Computed values

With DFT-r2SCAN, we obtain for vacancy-ordered double perovskite cesium hexachlorotitanate (remark: doubtful: it includes the strain energy of another functional's geometry) a formation energy of -2.16 eV per atom. In experiments on it, the formation enthalpy is -1797 kJ/mol.
Calculations on hexagonal CsBa2PI2 (P-6m2) (with the lattice vectors of CsBa2PBr2) with RPBE yield an electron effective mass of 0.46 electron masses.
With revPBE, we obtain for monoclinic Fe7Co6Ni (P2/m) (+1% (001) biaxial strain) a calculated band gap of 0.00 eV.
Calculations on tetragonal WCoCuAl (P4mm) (under uniaxial strain of +2% in the [100] direction, other dimensions fixed) with DFT-r2SCAN yield a density of states within about 0.2 eV of the Fermi level of 0.512 states/eV per atom, a mean Fermi velocity of 3.941 10⁵ m/s, an energy relative to the unstrained cell of 5.104 meV/atom and a uniaxial stress, positive in tension of 6.431 GPa.
Calculations on monoclinic ordered ZnS0.75Se0.25 (Pm) (+0.75% axial strain in the [001] direction) with DFT-PBEsol yield a hole mass (harmonic mean over directions) of 0.376 m_e, an energy relative to the unstrained cell of 0.261 meV/atom and a uniaxial stress, positive in tension of 0.673 GPa.
Calculations on rhombohedral Hf3Mo3Sn2 (R32) (+2.4% (11-20) biaxial strain) with DFT-r2SCAN yield a volume of 19.1 Å³ per atom.
Calculations on a two-dimensional (2D) nanosheet of GeSb2STe3 (in-plane uniaxial ε = +1.5%, ⊥ shortest lattice translation) with HSE03 (remark: doubtful) yield an ionization energy of 5.20 eV.
With PET-OMat-S (machine-learned potential), we obtain for tetragonal YSc7N8 (P4/mmm) a bulk modulus of 186 GPa.
Calculations on orthorhombic ordered In0.5Ga0.5Se (I222) with DFT (LDA) yield a volume of 23.4 Å³ per atom.
Calculations on trigonal Mg2ZnO3 (P-3m1) (-0.8% axial strain in the [0001] direction) with DFT-r2SCAN yield an electron effective mass of 0.34 electron masses.
With HSE06@PBE, we obtain for SnSb2O6 (R3) (+1.5% uniaxial strain along [11-20], other dimensions held) a calculated band gap of 2.25 eV.
Calculations on monoclinic Pt2RuNiGe4 (Pm) (under 1.5 GPa pressure) with DFT-PBE yield a density of states within about 0.2 eV of the Fermi level of 0.313 states/eV per atom.
With LAK, we obtain for Y6ScInN8 (R-3m) an electron effective mass of 0.38 electron masses.
Calculations on monoclinic MgZn5S6 (Cm) with DFT-PBE yield a lattice constant a of 14.36 Å, a lattice constant b of 3.877 Å, a lattice constant c of 9.243 Å, a density of 3.640 g/cm³, a mean distance to the nearest neighbour of 2.363 Å and a β of the conventional cell of 105.5 °.
With DFT-PBE, we obtain for cubic NbC (niobium(IV) carbide) (Fm-3m) (with the lattice vectors of HfC) an elastic constant C44 of 144.3 GPa, a Poisson's ratio (Hill average) of 0.183, a longitudinal speed of sound in a polycrystal of 7.414 km/s, a transverse speed of sound in a polycrystal of 4.618 km/s and an elastic Debye temperature of 651.3 K. When unstrained NbC (Fm-3m) is measured, the Poisson's ratio is 0.229 and the Debye temperature is 790 K (calorimetric, T³ term of the low-temperature heat capacity). When unstrained NbC (rock salt, Fm-3m) is measured, the C44 is 150 GPa (single crystal).
Calculations on BaPbSn2O6 (I4mm) with DFT-PBEsol yield a volume of 13.9 Å³ per atom.